Calculations on calcium gold arsenide (CaAuAs) (space group No. 187) with r2SCAN yield an E_form of -0.96 eV atom⁻¹.

Calculations on the Ag-Zn-Al compound Ag2Zn3Al3 (space group No. 155) with vdW-DF-cx yield an E_form of -0.02 eV atom⁻¹.

Calculations on Zr2Hf2CN3 (space group No. 156) (+3% biaxial strain in the (0001) plane, other dimensions held) with r2SCAN (remark: doubtful) yield a strain energy of 41.02 meV atom⁻¹.

With rVV10, we obtain for rubidium protactinium fluoride (RbPaF6) (space group No. 67) (at 7.5 GPa) a volume per atom of 15.0 Å³ per atom. In the lab, RbPaF6 (Cmme) at ambient pressure shows a volume of 17.73 Å³/atom (diffraction).

With vdW-DF-C09, we obtain for the Co-Al compound Co7Al2 (space group No. 164) (spins ferromagnetic) (remark: doubtful: it includes the strain energy of another functional's geometry) an E_form of -0.16 eV atom⁻¹.

With PBEsol, we obtain for strontium lead cobalt carbide (SrPbCo4C4) (space group No. 97) (remark: without LO-TO splitting) a top zone-centre optical mode of 950 cm⁻¹.

With r2SCAN, we obtain for C4H12I4N2 (space group No. 2) (at 4 GPa) a d_max from H to its first coordination shell of 1.090 Å and a volume change of -18.96 %.

With PET-OMat-S (machine-learned potential), we obtain for the Nb-Fe-Zn compound Nb3Fe8Zn (space group No. 156) (remark: not the ground state) an E_form of -0.12 eV atom⁻¹.

With MS-PBEl, we obtain for the Ti-Mn-Al compound Ti6Mn5Al (space group No. 71) a near-Fermi-level density of states (DOS, window half-width ≈ 0.4 eV) of 0.943 states/eV per atom.

With PET-MAD-S 1.6 (machine-learned potential), we obtain for Pb3MgS3Se (space group No. 160) (+1.5% biaxial strain in the (0001) plane) a strain energy of 2.838 meV atom⁻¹ and a mean in-plane stress (negative in compression) of 1.183 GPa.

With PBEsol+DMFT, we obtain for WV4 (space group I4/m) (-1% biaxial strain in the (001) plane) a largest local d moment surviving at long times in the paramagnet of 0.287 Bohr magnetons, a max. d-shell μ_inst of 1.881 Bohr magnetons and a quasiparticle mass enhancement factor m*/mb of 1.276.

With PET-MAD-S 1.6 (machine-learned potential), we obtain for tin lead selenide (Sn4PbSe5) (space group No. 87) (-1.2% uniaxial strain along [100]) a strain energy of 1.032 meV atom⁻¹ and a uniaxial stress (tension positive) of -0.956 GPa.